First-principles data

PET-OMat-S (machine-learned potential) gives γ-TiCu (space group P4/nmm) (-0.5% biaxial strain in the (100) plane) a volume of 14.3 Å³ per atom. As measured, unstrained TiCu (P4/nmm) has a volume of 14.22 Å³/atom (diffraction).

DFT-PBEsol gives Ge2 Mg1 O6 Zn1 (space group Cm) a volume of 11.0 Å³ per atom.

DFT-PBEsol gives Ni1 Pd1 Sn2 (space group Pmc2<sub>1</sub>) a volume of 17.7 Å³ per atom.

rigid-ion Morse (force field) predicts that O8 Si1 Ti1 Zr2 (space group I-4m2) (ε<sub>biax</sub> = -2% in the (001) plane) has a volume of 11.3 Å³ per atom.

DFT-PBEsol gives ferroelectric LiNbO<sub>3</sub> (uniaxially strained by +0.8% along [0001]) a volume of 10.5 Å³ per atom. When unstrained LiNbO3 (R3c) is measured, the volume is 10.61 Å³/atom (293 K, diffraction).

DFT (LDA) gives Cd2 Hg2 S3 Se1 (space group P3m1) (ε<sub>biax</sub> = -1.5% in the (11-20) plane) a volume of 25.1 Å³ per atom.

DFT-r2SCAN predicts that C1 Ge5 (space group P3m1) has a volume of 19.2 Å³ per atom.

DFT-PBEsol predicts that VPtSi (space group F-43m) has a volume of 15.9 Å³ per atom.

PET-OMat-S (machine-learned potential) gives TiNbMoN3 (space group Imm2) a volume of 10.3 Å³ per atom.

PET-OMat-S+D3(BJ) (machine-learned potential) gives wurtzite AlN a volume of 10.4 Å³ per atom. When it is measured, the volume is 10.43 Å³/atom (diffraction).

DFT-PBE predicts that Mo1 O6 W1 (space group P4mm) has a volume of 14.4 Å³ per atom.

CHGNet 0.3.0 (machine-learned potential) gives O4 Ti1 W1 (space group Cmmm) (uniaxially strained by +0.8% along [010]) (remark: doubtful: it relaxed to a cell whose proportions differ from the given one's by over 8%) a volume of 11.6 Å³ per atom.

DFT-PBE predicts that Ge2 Ta1 V1 (space group R-3m) has a volume of 17.1 Å³ per atom.

DFT-PBEsol predicts that B2 Fe1 Re2 (space group P4/mbm) has a volume of 9.8 Å³ per atom.

DFT-PBEsol gives 2H-Si (ε<sub>biax</sub> = +3.6% in the (0001) plane) a volume of 21.3 Å³ per atom. As measured, unstrained Si (Fd-3m) has a volume of 20.02 Å³/atom (298 K, diffraction).

PBE+D3(BJ) predicts that Se6 Ta1 Te2 W3 (space group Pm) has a volume of 21.3 Å³ per atom.

MACE-MPA-0 (machine-learned potential) gives Al2 Ga1 Sb3 (space group Imm2) a volume of 29.9 Å³ per atom.

PET-OMat-S (machine-learned potential) predicts that O4 Ta1 V1 (space group P2/m) (remark: not the ground state) has a volume of 11.5 Å³ per atom.

PET-OMat-S (machine-learned potential) gives Ga2 N1 P1 (space group P3m1) (ε<sub>biax</sub> = -3% in the (0001) plane) a volume of 15.4 Å³ per atom.

DFT-PBE predicts that Ag1 Au3 Sn4 (space group R3) (ε<sub>biax</sub> = +0.5% in the (0001) plane) has a volume of 23.0 Å³ per atom.

PET-OMAD-S (machine-learned potential) predicts that alpha-Ge<sub>3</sub>N<sub>4</sub> has a volume of 12.4 Å³ per atom.

DFT (LDA) gives LuSi2TaO8 (space group I-4m2) a volume of 10.6 Å³ per atom.

DFT (LDA) gives Co1 K1 O2 (space group Cmme) (ε<sub>biax</sub> = +3% in the (001) plane) a volume of 13.6 Å³ per atom. Experiment gives unstrained Co1 K1 O2 (P4/nmm) a volume of 14.36 Å³/atom (diffraction).

DFT (LDA) predicts that CuSbS2 (space group P3m1) has a volume of 20.8 Å³ per atom. In the lab, CuSbS2 (Pnma) shows a volume of 20.69 Å³/atom (diffraction).